Simulation summary

Co₃PdPt₃ (R3, rhombohedral) / revPBE / mean density of states in a window of roughly ±0.2 eV centred on E_F: 1.051 states/eV per atom / spin polarisation in the vicinity of the Fermi level: -65.40 % / maximum spin magnetic moment on a single atom: 1.962 Bohr magnetons
HfVWC₂ (R3m, rhombohedral) / PBE / mean density of states in a window of roughly ±0.2 eV centred on E_F: 0.319 states/eV per atom
MgPbSn (Fmmm, orthorhombic), on the lattice of AgPbSn / PBEsol / mean density of states in a window of roughly ±0.2 eV centred on E_F: 0.458 states/eV per atom
ZrMoSi2 (Pmm2) / r2SCAN / mean density of states in a window of roughly ±0.2 eV centred on E_F: 0.454 states/eV per atom / average Fermi velocity: 5.499 10⁵ m/s
Li₂InPb (Fm3̄m, cubic) / PBE+SOC / mean density of states in a window of roughly ±0.2 eV centred on E_F: 0.353 states/eV per atom
Ca₂CdCuS₄ (P4/mmm, tetragonal) / LDA / mean density of states in a window of roughly ±0.2 eV centred on E_F: 0.298 states/eV per atom
PbCdS₂ (P4/mmm, tetragonal), on the lattice of SnCdS2 / rVV10 / mean density of states in a window of roughly ±0.2 eV centred on E_F: 0.144 states/eV per atom / shear modulus (VRH average): 31.44 GPa / VRH-averaged elastic modulus E: 82.55 GPa / elastic stiffness coefficient c11: 114.2 GPa / elastic stiffness coefficient c12: 73.55 GPa / elastic stiffness coefficient c13: 33.05 GPa
NbC (P63/mmc) / PBEsol / mean density of states in a window of roughly ±0.2 eV centred on E_F: 0.471 states/eV per atom / average Fermi velocity: 4.916 10⁵ m/s / energy difference ΔE vs. the rock salt (B1) structure: 97.35 meV/atom
Pb2SnTaO6 (P4/mmm) / PBEsol / mean density of states in a window of roughly ±0.2 eV centred on E_F: 0.292 states/eV per atom
TiSnSe₄ (P2/m, monoclinic) / PBEsol / mean density of states in a window of roughly ±0.2 eV centred on E_F: 0.299 states/eV per atom
CdTe (I-4m2), on the lattice of HgTe / PBE (remark: doubtful) / mean density of states in a window of roughly ±0.2 eV centred on E_F: 0.352 states/eV per atom
hexagonal close-packed Ni / r2SCAN / mean density of states in a window of roughly ±0.2 eV centred on E_F: 1.827 states/eV per atom / spin polarisation in the vicinity of the Fermi level: -85.37 % / maximum spin magnetic moment on a single atom: 0.785 Bohr magnetons [measured: Ni (Fm-3m): ordered moment 0.6 μB (for Ni, reduced to saturation at 0 K)]